DFT results

* LaTaO4 (space group P2/c): CAM-B3LYP calculated band gap 8.75 eV
* Mg4Ru2CuAg (space group P4/mmm), 3 + 3 superlattice: rev-vdW-DF2 (remark: doubtful: it includes the strain energy of another functional's geometry) E_form -0.03 eV per atom
* trigonal Fe3Ni3C2 (space group P321), superlattice with 1/1 periodicity: PBEsol (remark: doubtful) n at 589 nm 2.510, extinction coefficient at 589 nm 3.116, extinction coefficient at 193 nm 2.119
* tetragonal UAsS (space group P4/nmm): HSE06 magnetization M 0.90 μB per atom [measured: saturation moment per atom = 0.39 μB (4.2 K, spontaneous moment from easy-axis magnetisation)]
* SiSe2 (space group Ibam): rev-vdW-DF2 (remark: doubtful: it relaxed to a cell whose proportions differ from the given one's by over 8%) cell volume per atom 27.7 A^3/atom [measured: volume = 28.28 Å³/atom (diffraction)]
* CdGeN2 (space group I-42d): PBEsol+D3(BJ) electron effective mass 0.12 m₀
* TaVIr2 (space group P4/mmm), 1 + 1 superlattice: TPSS density of electronic states g(E) within roughly 0.4 eV on either side of the Fermi level 0.852 states/eV per atom
* 1T-MnSe2 (space group P-3m1): rev-vdW-DF2 density of electronic states g(E) within roughly 0.4 eV on either side of the Fermi level 0.596 states/eV per atom, spin polarization ratio near the Fermi energy -24.40 %, maximum site-projected spin moment 2.771 μ_B [measured: MnSe2 (pyrite, Pa-3): ordered moment = 5 μB (for Mn)]
* trigonal YAgTe2 (space group P-3m1): PBEsol (remark: doubtful: the gap is so narrow that the bands may be inverted) hole effective mass (harmonic mean over directions) 0.190 m₀
* orthorhombic Mo2Pd3Au3 (space group Pmmm), superlattice with 1/1 periodicity: PBEsol mass density 14.84 g/cm^3, nearest-neighbor distance averaged over all atoms 2.766 Å, lattice constant a 3.888 Å, lattice constant b 3.959 Å, unit-cell parameter c 8.011 Å, mean interatomic distance between gold and its 12 nearest neighbouring atoms 2.800 Å
* monoclinic Sc2Mn2CoAl (space group C2/m): PBEsol density of electronic states g(E) within roughly 0.4 eV on either side of the Fermi level 0.988 states/eV per atom, spin polarization ratio near the Fermi energy -0.70 %, maximum site-projected spin moment 0.786 μ_B
* BaSrMgZnN (space group Pmmm), 3 + 3 superlattice: PBEsol cell volume per atom 25.0 A^3/atom